Simulation summary

Q: What does DFT (PBE) give for Hf₃Zr₆W₄Ni (space group P6₃/mmc)?
A: The net magnetic moment is 0.00 μB per atom.

When Nb (Im-3m) is measured, the volume is 18.07 Å³/atom (diffraction).
Task: estimate the PET-OMat-S (machine-learned potential) result for hcp Nb (space group P63/mmc).
Answer: volume 18.9 Å³ per atom

Q: What does DFT (PBE) give for manganous sulfide (MnS) (space group P6₃/mmc) (+2.25% shear strain between [1-100] and [0001])?
A: The net magnetic moment is 0.00 μB per atom.

Q: What does PET-OMAD-S (machine-learned potential) give for ScGaAl2N4 (space group P3m1)?
A: The bulk modulus is 175 GPa.

Q: What does GFN1-xTB (tight binding) give for ZrTi3O8 (space group C2/m)?
A: The calculated smallest direct gap is 1.528 eV.

Measurements on Nb3Si (Pm-3m) find a volume of 18.79 Å³/atom (diffraction).
Q: What does MACE-MPA-0 (machine-learned potential) give for Nb3Si (space group Pm-3m)?
A: The volume is 16.6 Å³ per atom.

Task: estimate the hybrid DFT (HSE06) result for Li₂RhGaO₄ (space group P-3m1).
Answer: calculated smallest direct gap 2.557 eV

Q: What does hybrid DFT (HSE06) give for YScInN3 (space group Imm2) (+5.4% shear strain between [001] and [100])?
A: The calculated smallest direct gap is 2.777 eV.